According to r²SCAN, OPb2Zr6 (P-3m1, #164) has a mean density of states in a window of roughly ±0.2 eV centred on EF of 0.716 states/eV per atom. At the HSE06 level, LaPd2Zn2 (I4/mmm) shows a bulk modulus B of 90 GPa. At the WC level, SrCa3O4 (Pm-3m) shows a Poisson's ratio (Voigt–Reuss–Hill average) of 0.227, a vL (polycrystal) of 7.284 km s⁻¹, a speed of sound (shear waves, polycrystal) of 4.331 km s⁻¹ and a Debye temperature (elastic) of 585.1 K. At the HSE06 level, InCrO2 (C2/m) shows a magnetic moment per atom of 0.00 μ_B/atom. At the PET-OMat-S (machine-learned potential) level, Ir4Ni5 (I4/mmm, #139) shows a cell volume per atom of 12.9 A^3/atom. According to HSE06+D3(BJ), HfZrI4Cl2 (C2) (-2% biaxial strain in the (001) plane) (remark: doubtful) has a calculated minimum direct energy gap of 0.710 eV. At the LAK level, CuPt7 (Fm-3m, #225) (+2% uniaxial strain parallel to [111]) shows a mean density of states in a window of roughly ±0.2 eV centred on EF of 1.193 states/eV per atom. According to PBEsol, TiTa2Al2 (P4/mbm) has a ΔHf of -0.18 eV/atom. At the PBEsol level, Mg2Se2Sn3Te3 (Immm, #71) shows a cell volume per atom of 27.3 A^3/atom. According to PET-OMat-S (machine-learned potential), BaCaRh4In2 (P2/m) (+3.6% biaxial strain in the (001) plane, other dimensions held) has an E(ε) − E(0) of 26.63 meV/atom and an average of the two in-plane principal stresses (tension taken as positive) of 4.464 GPa. At the HSE06 level, LaO6Sr2Ta (C2/m, #12) (biaxial ε∥ = -2%, (001) plane) shows a calculated minimum direct energy gap of 5.380 eV, an E(ε) − E(0) of 7.351 meV/atom and an average of the two in-plane principal stresses (tension taken as positive) of -3.716 GPa. Measurements on unstrained C (R-3m) find a volume of 8.74 Å³/atom (diffraction). According to rev-vdW-DF2, rhombohedral graphite (C) (+0.5% uniaxial strain parallel to [11-20]) has a cell volume per atom of 8.8 A^3/atom. According to PET-OMat-S (machine-learned potential), Al2PAs (P-3m1) has a cell volume per atom of 17.5 A^3/atom. At the WC level, CuFe2ScZr2 (I4mm, #107) (biaxial ε∥ = +3.6%, (110) plane) shows a calculated band-gap energy of 0.00 eV. At the HSE06+D3(BJ) level, orthorhombic HgO shows a calculated minimum direct energy gap of 2.630 eV. According to LDA, S5Ta2 (Cmmm, #65) has a calculated band-gap energy of 0.00 eV. At the N12 level, Ni9AlSn2 (P4/mmm) (on the lattice of Pt9AlSn2) shows a mean density of states in a window of roughly ±0.4 eV centred on EF of 1.409 states/eV per atom, a spin polarisation near the Fermi level of -12.27 % and a maximum site-projected spin moment of 0.291 μB. At the r²SCAN level, LuAlH6 (R-3m) (at 6 GPa) (remark: doubtful) shows a conduction-band effective mass of 0.29 m₀. According to HSE06, Br4CsCu2Tl (I222, #23) has a ΔHf of -1.01 eV/atom. According to PBEsol, Ge2IrMn2Sc3Sn (Amm2, #38) (+4.5% uniaxial strain parallel to [010]) has a cell volume per atom of 17.4 A^3/atom. According to HSE12s+SOC, In6Pd (P4/mmm, #123) has a calculated band-gap energy of 0.00 eV. According to LDA, IrNi5 (P-62m) (+1.5% biaxial strain in the (0001) plane) has a calculated band-gap energy of 0.00 eV. At the HSE06+D3 level, C2H8FN4O4P (Cc, #9) (-1.5% uniaxial strain parallel to [001]) shows a maximum first-shell F–neighbour separation r_max of 1.572 Å and an average transverse strain of 0.405 %. According to PBEsol, CFe2 (I4/mcm, #140) (at 12 GPa) has a relative volume change of -4.004 %. In experiments on AlRhU (P-62m), the net moment is 0.35 μB/atom (at 2 K, by magnetometry, on a single crystal). At the HSE06 level, AlRhU (P-62m, #189) shows a magnetic moment per atom of 0.75 μ_B/atom. When Cl3CsV (P63/mmc) is measured, the ordered moment is 1.9 μB (CsNiCl3 type, single crystal, for V, extrapolated to 0 K). According to M06-SX, Cl3CsV (P63/mmc, #194) (remark: doubtful: the run may have ended in a false, metastable or unconverged electronic or spin state) has a maximum site-projected spin moment of 2.282 μB. At the PBEsol level, B2CrGaO6 (R-3, #148) (+2.25% uniaxial strain parallel to [0001]) (remark: doubtful) shows a harmonic mean of the directional hole effective masses of 4.132 m₀. In the lab, Pt (Fm-3m) shows a band gap of 0 eV (a metal, no gap). According to MS-PBEl, hcp Pt (P63/mmc, #194) has a calculated band-gap energy of 0.00 eV. At the r²SCAN level, Ac2FeNaSe6 (Fm-3m, #225) shows a ΔHf of -1.22 eV/atom. According to MACE-MPA-0 (machine-learned potential), InPd7 (I4/mmm, #139) (at 2.5 GPa) has a cell volume per atom of 15.7 A^3/atom. At the PBEsol level, S3Sc2 (Fddd, #70) (at 1.5 GPa) shows a harmonic mean of the directional hole effective masses of 0.408 m₀. According to r²SCAN, AgCo2Si4 (R-3m, #166) has a ΔHf of -0.22 eV/atom.